{"compound": "Zn₄MgS₅", "space_group": "R3m", "method": "MACE-MPA-0 (machine-learned potential)", "volume [Å³ per atom]": 20.8}
{"compound": "hafnium dioxide", "space_group": "C2/m", "method": "r2SCAN", "volume [Å³ per atom]": 14.3, "experiment": "HfO2 (P21/c): volume = 11.53 Å³/atom (diffraction)"}
{"compound": "lanthanum lutetium oxide", "space_group": "C2/m", "system": "uniaxial strain ε = -1% along [100]", "method": "MACE-MPA-0+D3(BJ) (machine-learned potential)", "volume [Å³ per atom]": 14.4}
{"compound": "Si3C", "space_group": "P-4m2", "system": "+1.2% biaxial strain in the (001) plane", "method": "r2SCAN", "volume [Å³ per atom]": 14.9}
{"compound": "Co₈MoNbTa₂", "space_group": "P3m1", "system": "uniaxial strain ε = -0.8% along [0001]", "method": "PBE", "volume [Å³ per atom]": 12.6}
{"compound": "Al3As2Sb", "space_group": "P3m1", "system": "-0.5% biaxial strain in the (0001) plane", "method": "r²SCAN+D3(BJ)", "volume [Å³ per atom]": 24.5}
{"compound": "Fe₂OF₃", "space_group": "Cmcm", "system": "+0.5% isotropic strain within the (001) plane", "method": "PET-OMat-S (machine-learned potential)", "remark": "not the ground state", "volume [Å³ per atom]": 12.2}
{"compound": "Au₂YBaO₅", "space_group": "P4/mmm", "method": "MACE-MPA-0 (machine-learned potential)", "volume [Å³ per atom]": 15.4}